AlIn2Sb2As [P3m1]
functional: PET-OMat-S (machine-learned potential)
formation enthalpy: -0.17 eV/atom

RbBrF6 [R-3]
functional: SevenNet-l3i5 (machine-learned potential)
remark: without LO-TO splitting
ω_max(Γ): 555 cm-1
lab value: highest zone-centre phonon = 564 cm⁻¹ (powder, Raman spectroscopy at room temperature)

ZrI4 [P2/c]
functional: LDA
theoretical smallest direct gap: 1.820 eV

GeSi2 [P-3m1], +3.6% biaxial strain in the (0001) plane
functional: GW (G0W0@PBE)
theoretical smallest direct gap: 0.867 eV

Bi3Li2NaS6 [C2/m], -1.5% (010) biaxial strain
functional: r2SCAN
theoretical smallest direct gap: 1.754 eV

ordered Ba0.5Sr0.5Ga4 [C2/m], uniaxial [100] strain of -2%
functional: PBE
average DOS within approximately ±0.2 eV of the Fermi level: 0.267 states/eV per atom
strain energy per atom: 1.944 meV/atom
tension-positive uniaxial stress: -1.439 GPa

MnEuSb2 [I4/mmm]
functional: PBE
remark: not the ground state
maximum atom-resolved spin moment: 6.510 Bohr magnetons

YGaO3 [R32]
functional: PBEsol
c33: 216.3 GPa
c44: 59.96 GPa

Al3CuEr2 [R-3m]
functional: LDA
V/N: 17.9 Å³ per atom

AgIn [P3m1], +0.8% biaxial strain in the (0001) plane
functional: r2SCAN
cell parameter a: 3.245 Å
lattice parameter c: 18.53 Å
ρ: 8.754 g/cc
average nearest-neighbor distance: 2.930 Å
shortest bond length from In to its first coordination sphere: 2.949 Å
maximum first-shell In–neighbour separation r_max: 3.245 Å

Co3VN [Pm-3m], under biaxial strain of +1.5% in the (001) plane, other dimensions fixed
functional: RPBE
average DOS within approximately ±0.2 eV of the Fermi level: 1.005 states/eV per atom
spin polarisation in the vicinity of the Fermi level: 35.36 %
maximum atom-resolved spin moment: 1.436 Bohr magnetons

ordered Ge0.5SiSn0.5C [P3m1]
functional: LDA
remark: doubtful: it includes the strain energy of another functional's geometry
formation enthalpy: 0.41 eV/atom

ordered NbS1.5Se0.5 [P3m1], P3m1 site ordering, fraction of unlike pairs = 20%
functional: PBE+D3(BJ)
remark: doubtful
average DOS within approximately ±0.4 eV of the Fermi level: 0.682 states/eV per atom

NiRu [R-3m]
functional: optB88-vdW
V/N: 12.6 Å³ per atom

Cu2O [R-3m], uniaxial [1-100] strain of -1.2%
functional: PET-OMAD-S (machine-learned potential)
softest optical mode frequency at q = 0 (negative if unstable): 90.50 cm-1

AgF2 [P42/mnm]
functional: LDA
V/N: 13.9 Å³ per atom
lab value: AgF2 (Pbca): volume = 13.59 Å³/atom (diffraction)

ordered In0.5Ga0.5P [P3m1], uniaxial [0001] strain of -1%
functional: PBEsol+D3(BJ)
strain energy per atom: 1.039 meV/atom
tension-positive uniaxial stress: -1.474 GPa

Co3O4 [Fd-3m], +3% (001) biaxial strain
functional: PBE
remark: doubtful
softest optical mode frequency at q = 0 (negative if unstable): 125.4 cm-1

AlScLa2O6 [Fm-3m]
functional: PBE
remark: doubtful
directional harmonic mean hole mass ⟨1/mh*⟩⁻¹: 1.010 m_e

PtNiSi2 [Pmn21], on the lattice of PtPdSi2
functional: PBE
average DOS within approximately ±0.2 eV of the Fermi level: 0.325 states/eV per atom

Cu2NiSn [F-43m]
functional: PBEsol
average DOS within approximately ±0.2 eV of the Fermi level: 0.374 states/eV per atom
mean magnitude of the group velocity on the Fermi surface: 8.614 10⁵ m/s

WTaN2 [Pmm2], Pmm2 site ordering, fraction of unlike pairs = 17%
functional: PBEsol
average DOS within approximately ±0.4 eV of the Fermi level: 0.333 states/eV per atom
relative energy vs. the Pmm2 ordering with 33% heteroatomic pairs: 3.009 meV/atom

Ba2CoSi2O7 [P-421m], +3% shear strain between [110] and [001]
functional: rigid-ion Morse (force field)
strain energy per atom: 1.674 meV/atom
tangential stress: 1.139 GPa

Zr2ScNaO6 [Amm2]
functional: PBE
softest optical mode frequency at q = 0 (negative if unstable): -82.64 cm-1